monoclinic InGaS2Se [Cm]
functional: r²SCAN
volume per atom: 25.2 Å^3/atom

D019 Co3Mo
functional: GGA-PBEsol
volume per atom: 11.1 Å^3/atom
experimental value: volume 11.69 Å³/atom (diffraction)

CrNi6Sn [P4/mmm]
functional: MS0
remark: doubtful
volume per atom: 11.7 Å^3/atom

tetragonal YGaPbSi [P4/mmm]
functional: HISS+SOC
volume per atom: 21.8 Å^3/atom